Calculated properties

Ba2BiInO6 (Fm-3m), holes / HSE06 + spin-orbit coupling / thermopower S with 1e+18 carriers/cm³ at 600 K: 769 uV/K / thermopower S with 1e+19 carriers/cm³ at 600 K: 572 uV/K / thermopower S with 1e+20 carriers/cm³ at 600 K: 376 uV/K / thermopower S with 1e+21 carriers/cm³ at 600 K: 194 uV/K
MnCrGeO6 (P42nm) / r2SCAN+U / mean on-site interatomic force constant (IFC) for Mn: 435 N/m / mean on-site interatomic force constant (IFC) for Cr: 416 N/m / mean on-site interatomic force constant (IFC) for Ge: 362 N/m / mean on-site interatomic force constant (IFC) for O: 263 N/m
AlSiTe (R-3m) / r2SCAN+rVV10 / per-axis rms displacement of Al atoms from equilibrium at 298 K: 0.107 Å / per-axis rms displacement of Si atoms from equilibrium at 298 K: 0.095 Å / per-axis rms displacement of Te atoms from equilibrium at 298 K: 0.105 Å
ordered MgSn0.5Si0.5As2 (I-4) / r2SCAN+rVV10 / rms displacement of Mg along c at 298 K: 0.124 Å / square root of the mean-square displacement (MSD) of Mg along an axis normal to c at 298 K: 0.115 Å / rms displacement of Sn along c at 298 K: 0.097 Å / square root of the mean-square displacement (MSD) of Sn along an axis normal to c at 298 K: 0.101 Å / rms displacement of Si along c at 298 K: 0.092 Å / square root of the mean-square displacement (MSD) of Si along an axis normal to c at 298 K: 0.095 Å
HgGeTe (P3m1), conduction electrons / HSE06 + spin-orbit coupling / (S²σ/τ)_max at T = 300 K: 0.96 ×10¹⁰ W/(m K² s) / (S²σ/τ)_max at T = 600 K: 3.1 ×10¹⁰ W/(m K² s) / (S²σ/τ)_max at T = 900 K: 6.4 ×10¹⁰ W/(m K² s)
clinoenstatite (MgSiO3) / r2SCAN / Raman shift Δν̃ of the most intense peak: 1011 cm⁻¹ / area percentage of the strongest Raman peak: 14 / absolute Raman scattering efficiency of the strongest line: 10 ×10⁻⁹ per cm per sr / summed Raman efficiency ΣS_i (all peaks): 71 ×10⁻⁹ per cm per sr / average electronic permittivity ε_el: 2.74 [measured: MgSiO3 (Pbca): electronic permittivity 2.66 (along c, 60 K, polarised infrared reflectance)]
Cu3PSe3S (Cm), holes / r2SCAN + spin-orbit coupling (remark: The undoped crystal's own electrons and holes change the coefficient by 10 μV/K or more up to 10¹⁹ per cm³ at 600 K and up to 10²⁰ at 900 K, and the second set's often at heavier doping and lower temperature too. Those values, of which some even have their sign reversed, hang on the gap, and on giving electrons and holes the same relaxation time. r2SCAN usually makes a gap too narrow. HSE06 gives these bands a gap of 1.10 eV) / (S²σ/τ)_max at T = 300 K: 21 ×10¹⁰ W/(m K² s) / (S²σ/τ)_max at T = 600 K: 63 ×10¹⁰ W/(m K² s) / (S²σ/τ)_max at T = 900 K: 92 ×10¹⁰ W/(m K² s)
CaCrB3O7 (Cmme), at 600 K / r2SCAN+U / 100 × F_cubic/F_harmonic at classical thermal displacements: 15 / four-phonon share of heat-carrying phonon scattering in per cent: 19 / percentage of κ_lat carried by phonon coherences: 19